Computed values

SnGe3 (space group R-3), (11-20) facet, 10.3 Å film by r2SCAN+rVV10 => DOS within ~0.2 eV of EF 0.310 states/eV per atom
BeSb2 (space group C2/c), As_Sb defect (site 2 of 5), 1 in 32 by SevenNet-l3i5 (machine-learned potential) => substitution energy E_sub -0.34 eV
Cd4Au4In3Sn (space group P-43m) by PET-OMat-S (machine-learned potential) => arithmetic mean of the Voigt and Reuss shear moduli 9.72 GPa, E_VRH 27.66 GPa, highest phonon frequency at q = 0 for the cell used in the calculation 134.5 1/cm, energy relative to the composition-weighted average of CdAuSn and CdAuIn in their F-43m forms 3.045 meV per atom, Voigt-Reuss-Hill Poisson ratio ν_VRH 0.423, speed of sound (longitudinal, polycrystalline) 2.739 km/s
Cs2CuMnCl6 (space group I4/mmm), (100) facet, 7.2 Å film by DFT-PBEsol => highest spin magnetic moment among all atomic sites 3.648 μ_B
tetragonal LaVO4 (space group I41/amd), Na substituting for La, 1 in 6 by hybrid DFT (HSE06) => calculated largest spacing between adjacent energy levels near the Fermi level 3.578 eV, calculated ε(lowest unoccupied) − ε(highest occupied) 0.410 eV, net spin magnetization integrated over the cell 2 μ_B, highest spin magnetic moment among all atomic sites 0.432 μ_B [measured: LaVO4 (P21/c): optical gap 3.4 eV (roughly, from a Tauc plot that assumes an indirect gap, at room temperature, by diffuse reflectance, on a polycrystal)]
NaLiMnI3Br (space group P1) by DFT-PBEsol => magnetic moment 0.71 μ_B/atom
Al5P2Sb3 (space group Imm2), neutral Sb vacancy (site 1 of 2), 30-atom cell by rev-vdW-DF2 => net spin magnetization integrated over the cell 0.968 μ_B, highest spin magnetic moment among all atomic sites 0.093 μ_B
La3RuIn (space group P63/mmc), (10-10) surface, 19.5 Å film by BLYP (remark: doubtful: it includes the strain energy of another functional's geometry) => surface formation energy 0.48 J m⁻²
CaIrO3 (space group Pnma), (001) facet, 7.9 Å film by DFT (r2SCAN) => work function 4.66 eV
Ca2Pt4Ga3Al (space group P-4m2), V_Pt[0] defect (site 2 of 3), 30-atom cell by DFT (r2SCAN) => mean outward relaxation of the nearest neighbours around the defect -0.139 Å, largest displacement of a host atom 0.142 Å
Hf2ZrVSe8 (space group P2/m) by DFT (r2SCAN) => DOS within ~0.4 eV of EF 0.266 states/eV per atom, spin polarization near the Fermi level 59.46 %, highest spin magnetic moment among all atomic sites 1.509 μ_B
InAlPSb (space group R3m), (11-20) facet, 10.5 Å film by hybrid DFT (HSE06) => calculated band-gap energy 1.03 eV